InHgBi2As2 (Pm) | DFT-HSE06 | volume 27.5 A^3/atom
moganite (silicon(IV) oxide) | HSE12s | volume 13.3 A^3/atom [experimental value: volume 12.67 Å³/atom (298 K, diffraction)]
HP-bismuth trioxide, biaxially strained by -1.6% in the (10-10) plane | r²SCANh+SOC | volume 15.7 A^3/atom [experimental value: unstrained Bi2O3 (P-421c): volume 16.91 Å³/atom (diffraction)]
Sc3Bi2Se (C2/m) | SevenNet-l3i5 (machine-learned potential) | volume 24.7 A^3/atom
NbRuIrCo (Pmmm) | DFT-PBEsol | volume 13.6 A^3/atom
potassium tellurate(IV) (K2TeO3) (P321) | MACE-MPA-0 (machine-learned potential) | volume 21.4 A^3/atom [experimental value: K2TeO3 (P-3): volume 20.11 Å³/atom (diffraction)]
Be3HgTe4 (P-43m) | PET-OMAD-S (machine-learned potential) | volume 25.0 A^3/atom
ZnBeSe2 (I-42d) | CHGNet 0.3.0 (machine-learned potential) | volume 20.0 A^3/atom
K2NaLiSe2 (P-4m2) | DFT-r2SCAN | volume 26.8 A^3/atom
W2GaC (P6_3/mmc), at 6 GPa | DFT-r2SCAN | volume 12.9 A^3/atom
8H-ZnS (P63mc), -1.2% biaxial strain in the (10-10) plane | HISS | volume 19.3 A^3/atom [experimental value: unstrained ZnS (8-layer polytype, P63mc): volume 19.71 Å³/atom (diffraction)]
Na3Sr3AsSb2 (P-62m), at 6 GPa | DFT-HSE06 | volume 26.5 A^3/atom
Sn3MgO4 (Amm2) | vdW-DF3-opt2 | volume 17.8 A^3/atom
AlP (P42/mnm), +1.5% uniaxial strain along [001] | GFN1-xTB (tight binding) | volume 22.7 A^3/atom
β-tellurium(VI) oxide | DFT-r2SCAN | volume 11.5 A^3/atom [experimental value: volume 11.27 Å³/atom (diffraction)]
KAuSe2 (P4/mbm) | DFT-HSE06 | volume 28.7 A^3/atom [experimental value: volume 27.16 Å³/atom (diffraction)]
SnSi5 (Imm2) | DFT-PBEsol | volume 22.0 A^3/atom
ZrRu4Zn2Ge (P4/mmm) | optB88-vdW | volume 14.8 A^3/atom
cubic perovskite rubidium magnesium trichloride, biaxially strained by +1% in the (110) plane | DFT-r2SCAN | volume 25.4 A^3/atom [experimental value: unstrained RbMgCl3 (P63/mmc): volume 25.54 Å³/atom (diffraction)]
Co2Sn3Pb (Fmm2) | DFT-PBEsol | volume 18.3 A^3/atom
NbRuIrCu (Pmmm) | SCAN | volume 14.0 A^3/atom
MgZn5S3Se3 (P3m1), biaxially strained by -1.2% in the (0001) plane | DFT-r2SCAN | volume 21.3 A^3/atom
PbZn3Te4 (P-43m) | AM05+U | volume 32.3 A^3/atom
MgYZnGa (F-43m) | DFT-HSE06 | volume 20.3 A^3/atom
LaPdAuAg (R3m) | DFT-PBEsol | volume 21.5 A^3/atom
BeZn3S4 (I-42m) | r²SCAN+rVV10 | volume 18.0 A^3/atom
HfSnO4 (P2/c) | DFT-r2SCAN | volume 13.8 A^3/atom
Ba3Pd3Zn3Ga2Si (Cm) | DFT-r2SCAN | volume 24.2 A^3/atom
Pd3MgO6 (Cmmm) | DFT-PBEsol | volume 10.9 A^3/atom
Lu2Ga2SiGe3O14 (C2/m) | DFT-PBEsol | volume 10.0 A^3/atom
GaAl5Sb6 (P-4m2) | r²SCAN+rVV10 | volume 29.2 A^3/atom
VMo3Ga2C2 (P3m1) | SevenNet-l3i5 (machine-learned potential) | volume 13.2 A^3/atom